[r²SCAN] Hf₂Ni₃P₃ (hafnium nickel phosphide) [No. 62], (103) facet, without spin polarization (remark: perhaps lowered by a distortion): surface formation energy = 1.66 J/m²
[the Boltzmann equation for a metal (on r²SCAN's electron-phonon coupling, with PBEsol's spin-orbit correction)] HfRhGe [P-62m]: electron MFP at 300 K (r²SCAN, incl. SOC correction if any) = 2.0 nm, intrinsic (phonon-limited) resistivity ρe-ph at T = 300 K (r²SCAN plus SOC correction, if any) = 104.96 μΩ-cm, r2SCAN resistivity of a square wire of width 8 nm at 300 K, including any spin-orbit correction = 71.9 μΩ-cm, Drude relaxation time at 300 K = 5.8 fs, resistivity anisotropy ρ_max/ρ_min (r2SCAN, with any spin-orbit correction) = 2.35, phonon-limited resistivity at 300 K along the most conductive direction (r2SCAN, with any spin-orbit correction) = 64.82 μΩ-cm
[r²SCAN with the coupling to phonons] La2SbO [P4/nmm]: r2SCAN Sommerfeld coefficient = 7.64 mJ/(mol K²)
[r²SCAN] yttrium monoxide [No. 166]: phonon-limited resistivity at 300 K along the most conductive direction (r2SCAN, with any spin-orbit correction) = 28.41 μΩ-cm
[r²SCAN] La₅Si₃O₁₃ [No. 176], gap: own, wavelength: 589, thickness: 500: calculated absorption onset relative to the band gap = 0.40 eV, refractive index n (λ = 589 nm) = 1.92, double refraction for 589 nm light = 0.324
[Boltzmann equation in r²SCAN] ordered In₁.₅Al₀.₅O₃ [No. 148]: relative coherence contribution to the lattice thermal conductivity at 300 K (BTE, r2SCAN) = 4.11 %, ratio of κL in the most conductive direction to that in the least conductive at 300 K (Boltzmann transport, r²SCAN) = 1.21, r2SCAN BTE phonon thermal conductivity κph in the direction of poorest heat conduction at 300 K = 11.21 W/m·K, r2SCAN BTE mode-averaged phonon linewidth normalized by frequency at 300 K = 1.67 %, average κL (r2SCAN, 300 K) = 12.8 W/m·K
[r²SCAN+rVV10] Ag₂ZnSnTe₃Se [No. 8]: modulus of elasticity in shear = 14 GPa, elastic modulus (E) = 39 GPa
[HSE06] LiRhSnO4 [Imma]: formation enthalpy = -1.55 eV/atom
[r²SCAN] zirconia [No. 11]: bulk modulus K = 164 GPa [experimental value: ZrO2 (P21/c): bulk modulus = 187 GPa (single crystal, average of single-crystal elastic constants from Brillouin scattering)]
[r²SCAN] intermetallic Ba₆RhPt₂ [No. 58]: λ⟨ω²⟩ (r2SCAN) = 10 meV², ωln = 6.1 meV
[r²SCAN+U] Sr₂Mn(OH)₆ [No. 14]: atomic volume = 9.9 Å^3/atom [experimental value: volume = 9.65 Å³/atom (298 K, diffraction)]
[HSE06] AgZn₂GaSe₄ (silver zinc gallium selenide) [No. 121]: HSE06 hole complexity factor = 1.1, smallest principal hole effective mass (HSE06) = 0.67 m₀, HSE06-calculated hole mass mh along the highest-mass direction = 0.81 m₀, minimum vertical separation between the two highest valence bands near the VBM (HSE06) = 0.00 eV, assured valence-band Fermi surface complexity factor Nv*K* from HSE06 = 1.1, assured hole DOS mass mdh calculated with the HSE06 hybrid functional = 0.80 m₀
[Boltzmann equation in r²SCAN, with In's mass set to 45] indium titanate [No. 62], temperature: 300, grain: 20, mass of: In, mass: 45.0: orientationally averaged lattice thermal conductivity κ_lat with boundary scattering in 20 nm grains and the mass of one element changed (r²SCAN-BTE, T = 300 K) = 3.18 W/m·K
[Boltzmann equation in the hybrid HSE06] ScMoO₄ (scandium molybdenum oxide) [No. 60]: relative coherence contribution to the lattice thermal conductivity at 300 K (BTE, HSE06) = 9.02 %, mode-averaged relative phonon linewidth ⟨Γ/ω⟩ (HSE06 + BTE, 300 K) = 2.12 %
[G0W0 with the Bethe-Salpeter equation (from r²SCAN)] Ba₈Zr₃Sb₄O₂₄ [No. 139]: calculated G0W0+BSE optical gap = 5.21 eV, calculated electron–hole binding energy counted in the optical gap E_opt = 0.38 eV
[r²SCAN] ordered Mg₀.₅Zn₀.₅O [No. 122]: bulk modulus K = 137 GPa